evGW@r2SCAN run on tetragonal Ge2Sn3ZnO6 in P4mm, #99, under an applied pressure of 1 GPa finished: calculated lowest direct bandgap = 1.885 eV
DFT (PBEsol) run on tetragonal FeCoPdMn in I-4m2, #119 finished: mean atomic volume = 12.1 Å³/atom
DD-r2SCANH run on monoclinic MgCu2SiSSe3 in Cm, #8, ε_biax = -0.8% in the (001) plane finished: calculated Eg = 2.50 eV
vdW-DF-C09 run on tetragonal La3AgN3 in P4/mmm, #123 finished: heat of formation = -1.40 eV per atom
r2SCAN meta-GGA run on trigonal ordered Sn0.5Ge0.125Si0.375 in P3m1, #156, under an applied pressure of 3 GPa finished: mean atomic volume = 26.1 Å³/atom
r2SCAN meta-GGA run on trigonal In6N4PAs in P3m1, #156, ε_biax = -1% in the (0001) plane finished: strain along the (0001) plane normal = 0.705 %
HSE06 hybrid DFT run on bismuth iridate pyrochlore finished: calculated Eg = 0.00 eV [experimental value: band gap = 0 eV (a metal, no gap)]
SevenNet-l3i5 (machine-learned potential) run on La2LuSn2 in Immm finished: heat of formation = -0.71 eV per atom
vdW-DF-cx run on IrGe in P63mc finished: calculated Eg = 0.00 eV [experimental value: IrGe (B13, MnP type, Pnma): band gap = 0 eV (a metal, no gap)]
evGW@r2SCAN run on monoclinic Mg4SSe2Te in C2, #5 finished: calculated Eg = 4.10 eV
DFT-LDA run on tetragonal MgZn2O3 in I-4m2, #119, ε_biax = +1% in the (110) plane finished: mean atomic volume = 11.6 Å³/atom
r2SCAN meta-GGA run on LiIrSn2O6 in R3 finished: bulk modulus B = 150 GPa
DFT (PBEsol) run on alpha-molybdenum diboride, ε_biax = -1.5% in the (11-20) plane finished: mean density of states in a window of roughly ±0.2 eV centred on EF = 0.470 states/eV per atom, mean carrier speed at the Fermi energy = 6.724 10⁵ m/s, strain energy = 8.047 meV per atom, direction-averaged in-plane stress σip (positive for tension) = -10.20 GPa
DFT (PBEsol) run on hexagonal Sc3Co2Ag3 in P-62m, #189 finished: mean atomic volume = 16.6 Å³/atom
r2SCAN meta-GGA run on hexagonal Mo3GaC2 in P6_3/mmc, #194, keeping the V3GaC2 lattice finished: mean density of states in a window of roughly ±0.4 eV centred on EF = 0.622 states/eV per atom
PET-OMat-S (machine-learned potential) run on Pd4Co3Sn2 in C2/m finished: bulk modulus B = 142 GPa
PBEsol+DMFT run on orthorhombic Fe5PtPdNi in Amm2, #38 finished: maximum long-time d-shell magnetic moment in the paramagnetic phase = 2.244 μ_B, largest instantaneous d-shell magnetic moment = 2.606 μ_B
r2SCAN+SOC run on trigonal Nb4Ta3Mo2 in P-3m1, #164, under an applied pressure of 8 GPa (remark: doubtful) finished: mean density of states in a window of roughly ±0.2 eV centred on EF = 0.944 states/eV per atom
PET-MAD-S 1.6 (machine-learned potential) run on orthorhombic Sr4Ag3Ga in Pmm2, #25 finished: lowest optical phonon frequency at Γ (imaginary shown as negative) = 45.57 cm^-1
DFT (PBEsol) run on Ir2Co3PtAl2 in Pmmm, -0.5% biaxial strain in the (001) plane finished: net magnetic moment μ = 0.59 Bohr magnetons per atom
rVV10 run on monoclinic C4H3BrN2 in P2_1/c, #14 finished: hole effective mass (harmonic mean over directions) = 1.867 m0
rSCAN run on CsAu in Pm-3m finished: electron effective mass m* = 0.26 m0
SevenNet-l3i5 (machine-learned potential) run on monoclinic Sc3Zn2Si4 in C2/m, #12 finished: VRH shear modulus G = 25.92 GPa, Hill Young's modulus EH = 70.83 GPa, polycrystalline Poisson's ratio ν (Hill average) = 0.366, longitudinal wave speed cL in a polycrystal = 5.474 km s⁻¹, polycrystalline shear wave velocity = 2.517 km s⁻¹, elastic Debye temperature θD = 328.1 K
r2SCAN+rVV10 run on orthorhombic dicobalt nitride in Pbcn, #60 finished: heat of formation = 0.15 eV per atom